DFT results

paraelectric LiNbO3 in R-3c / HSE06@PBE / computed smallest direct gap 4.606 eV; vs measured: LiNbO3 (R3c): smallest direct gap = 4.3 eV (single crystal, 298 K, direct transition)
CoIrAl₂ in P4/mmm, tetragonal / GGA-PBE / formation energy -0.8 eV/atom
WZ aluminum arsenide, +4.5% shear strain between [0001] and [11-20] / DFT-LDA / computed band gap 1.5 eV; vs measured: unstrained AlAs (F-43m): band gap = 2.16 eV (approximate)
tin monoxide, 2D slab / DFT-LDA (remark: without LO-TO splitting) / highest zone-center phonon frequency 538 cm-1
MoSeTe in R3m, rhombohedral, +3% shear strain between [1-100] and [0001] / PBE+D3(BJ) / static dielectric constant 18
zirconium nickel tin half-Heusler / GGA-PBEsol / volume 19 Å³/atom; vs measured: volume = 18.91 Å³/atom (diffraction)
W₄S₂Se₃Te₃ in P3m1, trigonal / rVV10 / lowest optical phonon at the zone centre (negative if imaginary) 14.03 cm⁻¹
FeCoNi in P3m1, trigonal, +1.2% shear strain between [0001] and [1-100] / PET-OMat-S (machine-learned potential) / energy relative to the unstrained cell 0.172 meV/atom / shear stress 0.422 GPa
ordered W₀.₇₅Mo₀.₂₅O₃ in Cm, monoclinic / r²SCAN / computed smallest direct gap 1.517 eV
In₄AlGaS₆, 2D slab, on the lattice of In4AlGaSe6 / GGA-PBEsol (remark: doubtful) / electron affinity 4.8 eV
Hf2Mo2C3 in R3m / PET-MAD-S 1.6 (machine-learned potential) / lowest optical phonon at the zone centre (negative if imaginary) 62.71 cm⁻¹
D023-ZrGa₃ / r²SCAN / density 7.321 g/cm³ / mean distance to the nearest neighbour 2.796 Å / lattice constant a 3.953 Å / lattice constant c 17.44 Å / mean distance from the Ga site to its 12 nearest neighbours 2.894 Å; vs measured: a = 3.96, c = 17.439 Å (D023)
Cu₂InScO₄ in P-3m1, trigonal / GGA-PBE / mean electron effective mass 0.48 m_e
Ta2Nb5C7 in C2/m, C2/m order with 38% unlike pairs / GGA-PBEsol / volume 11 Å³/atom
Ba₂HfS₄ in I4/mmm, tetragonal, +1.5% biaxial strain in the (100) plane / GGA-PBE / energy relative to the unstrained cell 4.905 meV/atom / mean in-plane stress, positive in tension 1.821 GPa
Pt₂NBr in P-4m2, tetragonal / GGA-PBEsol / density 12.45 g/cm³ / mean distance to the nearest neighbour 2.158 Å / lattice constant a 3.106 Å
Ga₂NAs in R3m, rhombohedral, -0.75% uniaxial strain along [1-100] / GGA-PBE / computed band gap 0.0 eV
ordered Ga₀.₅Al₀.₅Sb in P3m1, trigonal, +0.75% uniaxial strain along [11-20] / PET-MAD-S 1.6 (machine-learned potential) / energy relative to the unstrained cell 0.419 meV/atom / uniaxial stress, positive in tension 0.606 GPa
ordered Si₀.₅Ge₀.₅ in P-6m2, hexagonal, +2% uniaxial strain along [11-20], other dimensions held / HSE (remark: doubtful: the step to a band edge, which was taken from another method's bands, may not hold here) / computed smallest direct gap 0.877 eV
Ba₂ZrTiO₆ in P4/mmm, tetragonal, at 12 GPa / GGA-PBEsol / change in volume -5.949 %
ThGeO4 in I41/a / r²SCAN / volume 13 Å³/atom; vs measured: ThGeO4 (I41/amd): volume = 14.24 Å³/atom (diffraction)
D03 Mn₃Ge / AM05 (remark: doubtful: it includes the strain energy of another functional's geometry) / energy relative to the P63/mmc structure -68.15 meV/atom
SnHf₂SiO₈ in Imm2, orthorhombic / GGA-PBEsol / hole mass (harmonic mean over directions) 1.668 m_e
PZT 50/50 in Pmm2, orthorhombic / HSE / computed band gap 3.7 eV